## Pb2HgSeTe2 [P1]
HSE06 results
density: 7.970 g/cc
mean NN distance: 2.844 Å
cell length a: 4.482 Å
unit-cell parameter b: 6.689 Å
unit-cell edge length c: 7.465 Å
avg. NN distance at the Pb site (4 neighbors): 3.101 Å

## Li$_{3}$Au [Fm$\bar{3}$m]
r2SCAN results
V/N: 15.3 Å3/atom
measured: volume 15.64 Å³/atom (diffraction)

## lanthanum indium oxide [R$\bar{3}$c]
MACE-MPA-0 (machine-learned potential) results
V/N: 14.4 Å3/atom
measured: LaInO3 (Pnma): volume 13.97 Å³/atom (295 K, diffraction)

## BeCu$_{2}$Br$_{4}$ [I$\bar{4}$2m]
rSCAN results
computed minimum direct band gap: 2.309 eV

## zinc-blende GeC [F-43m]
r2SCAN results
computed band gap E$_{g}$: 1.89 eV

## Cs3H2F [Immm], +1.5% biaxial strain in the (001) plane, other dimensions held
r2SCAN+D3(BJ) results
strain energy: 1.341 meV atom⁻¹
average in-plane stress (σ$_{xx}$ + σ$_{yy}$)/2 (tensile > 0): 0.470 GPa

## Hf$_{8}$Ag$_{2}$CuNi [I4/mmm]
SevenNet-l3i5 (machine-learned potential) results
bulk elastic modulus: 115 GPa

## Ca3PdAs4 [Immm], on the lattice of Sr3PdAs4
SCAN results
D(E) averaged from about 0.2 eV below to about 0.2 eV above E$_{F}$: 0.271 states/eV per atom

## ordered Ga$_{0.25}$Al$_{0.75}$N [P$\bar{4}$m2], -2.4% biaxial strain parallel to (001)
OFR2 results
V/N: 10.5 Å3/atom

## MgZr$_{3}$Pt$_{2}$PdAl$_{2}$ [Amm2]
LDA results
computed band gap E$_{g}$: 0.00 eV

## zirconium niobium rhenium sulfide (ZrNb2ReS8) [P3m1], -0.8% (0001) biaxial strain
HSE06+D3(BJ) results
computed band gap E$_{g}$: 0.00 eV

## In3AlAs3Sb [Pm]
PET-MAD-S 1.6 (machine-learned potential) results
elastic Debye temperature θ$_{D}$: 239.2 K

## VAgZn2 [P4/mmm]
PET-OMAD-S (machine-learned potential) results
modulus of rigidity (Hill average): 41.28 GPa
Young's modulus E in the Hill approximation: 111.7 GPa
c$_{11}$: 214.4 GPa
c$_{12}$: 69.33 GPa
c$_{13}$: 111.2 GPa
c$_{33}$: 140.2 GPa

## La$_{2}$Co$_{2}$I [P$\bar{6}$m2]
r2SCAN results
remark: doubtful
resistivity ρ at 300 K: 172.3 μΩ·cm

## AgMgAsS4 [I-4]
AM05 results
remark: doubtful
electron effective mass: 0.29 m_e

## In$_{5}$GaP$_{4}$As$_{2}$ [P3m1]
PET-MAD-S 1.6 (machine-learned potential) results
c$_{44}$: 26.52 GPa
Hill-averaged Poisson ratio: 0.294
hardness (Vickers, empirical estimate): 4.538 GPa
polycrystalline longitudinal sound velocity: 4.567 km s⁻¹
S-wave velocity of the polycrystalline material: 2.465 km s⁻¹
elastic Debye temperature θ$_{D}$: 277.7 K